First-principles data

When LiAlSiS₄ in Pc is calculated with r2SCAN+rVV10, the volume is 20.8 Å³ per atom.
When BaCrSe₂ in Pmmn is calculated with r2SCAN, the volume is 27.6 Å³ per atom.
When LiC₄N₃ in C2/m (spin-unpolarized) is calculated with r2SCAN+rVV10, the volume is 13.4 Å³ per atom.
When MoF4 in Cmmm is calculated with r2SCAN+U, the volume is 11.4 Å³ per atom.
We ran r2SCAN+D4 on YBr₃ in R3̄ and found that its volume is 35.3 Å³ per atom.
We ran r2SCAN+rVV10 on LiCu₃S₂ in C2/m (spin-unpolarized) and found that its volume is 15.4 Å³ per atom.
When Ba₄Cu₃ReO₁₂ in P3m1 is calculated with r2SCAN, the volume is 13.4 Å³ per atom.
When LiCrVO4 in Imma is calculated with r2SCAN+U, the volume is 10.1 Å³ per atom.
When CsBaTaO₄ in Pnma is calculated with HSEsol, the volume is 19.5 Å³ per atom.
When CrTaO₄ in P2/c is calculated with r2SCAN, the volume is 10.7 Å³ per atom.
We ran r2SCAN on B2 LaTl and found that its volume is 31.5 Å³ per atom. When it is measured, the volume is 30.49 Å³/atom (diffraction).
We ran r2SCAN on Fe3Co4Si in P4/nmm and found that its volume is 11.2 Å³ per atom.
When MgTaNb in P4/nmm is calculated with r2SCAN, the volume is 19.5 Å³ per atom.
We ran vdW-DF3-opt2 on Hg₂PdI₆ in P1̄ and found that its volume is 36.6 Å³ per atom.
We ran r2SCAN on Pa₂O in I4₁/amd and found that its volume is 18.4 Å³ per atom.
We ran r2SCAN on tulameenite (FePt₂Cu) and found that its volume is 13.7 Å³ per atom.